Simulation summary

formula & space group & case & functional & remark & result & lab value \\
\hline
BaFe2ZrO6 & R3, rhombohedral & - & GGA-PBEsol & - & density 6.032 g/cm³; mean distance to the nearest neighbour 2.024 Å; lattice constant a 5.419 Å; lattice constant c 14.16 Å; mean distance from the Zr site to its 6 nearest neighbours 2.121 Å & - \\
ZnTe & F-43m & -1.6% uniaxial strain along [001] & GGA-PBE & without LO-TO splitting & top optical phonon 171 cm⁻¹ & unstrained ZnTe (zinc blende, F-43m): highest zone-centre phonon 177 cm⁻¹ (single crystal, 300 K, off-resonance Raman) \\
CuPt-ordered InAlP2 & R3m & - & GFN1-xTB (tight binding) & - & volume 23.8 Å³ per atom & - \\
Be5Pd & F-43m & +0.5% biaxial strain in the (110) plane & GGA-PBE & - & volume 9.0 Å³ per atom & - \\